Computed values

Formula; Symmetry; System; Theory; Remark; Result; measured
Br6LiNaSn2; R3; with the lattice vectors of NaLiSn2Cl6; HSE06; -; lowest Γ-point phonon frequency excluding acoustic modes (imaginary reported as negative) 42.86 1/cm; -
Ba2Cd2Cu2S5; C2/m; -; HISS; -; average volume per atom 23.2 Å³ per atom; -
CoHfNiSi3; R3m; P = 8 GPa; r2SCAN; -; density of states within about 0.2 eV of the Fermi energy 0.311 states/eV per atom; -
LaNSn; P4/nmm; -; PBEsol; doubtful; intrinsic resistivity at 300 K 69.3 μΩ·cm; -
anatase O2Ti; -; sheared by +3% between the [100] and [001] axes; r2SCAN; -; "lowest Γ-point phonon frequency excluding acoustic modes (imaginary reported as negative) 137.8 1/cm; in-plane (⊥ c) lattice thermal conductivity at 300 K 11.08 W/(m K)"; O2Ti (I41/amd): thermal conductivity = 13.9 W/(m K) (film, 345 nm, in the basal plane, 295 K, beam-offset time-domain thermoreflectance)
Mg2Se3TeZn2; R3m; -; PBEsol; -; lowest Γ-point phonon frequency excluding acoustic modes (imaginary reported as negative) 36.70 1/cm; -
Ge3S4Sn; Pm; -; GW (G0W0 from PBEsol); -; theoretical energy gap 1.38 eV; Ge0.75Sn0.25S (Pnma): band gap = 1.4 eV (nanostructure, diffuse reflectance)
Mo8NbTa; Cmmm; (001)-plane biaxial strain: -1%; PBEsol; without LO-TO splitting; maximum zone-center phonon frequency (no LO-TO splitting) 274 1/cm; -
Al3Mo4Ti; I4/mmm; -; PET-OMat-S (machine-learned potential); without LO-TO splitting; maximum zone-center phonon frequency (no LO-TO splitting) 375 1/cm; -
Hf2Ta2Al3; P6/mmm; -; HSE06; -; average volume per atom 17.7 Å³ per atom; -
CsKAg2O4; C2; -2% biaxial strain in the (001) plane; r2SCAN; -; "lowest Γ-point phonon frequency excluding acoustic modes (imaginary reported as negative) 55.70 1/cm; mean electronic dielectric constant ε_∞ 3.771; polarization-averaged long-wavelength refractive index 1.942"; -
AlSbSeSi; P3m1; -; MACE-MPA-0+D3(BJ) (machine-learned potential); without LO-TO splitting; maximum zone-center phonon frequency (no LO-TO splitting) 398 1/cm; -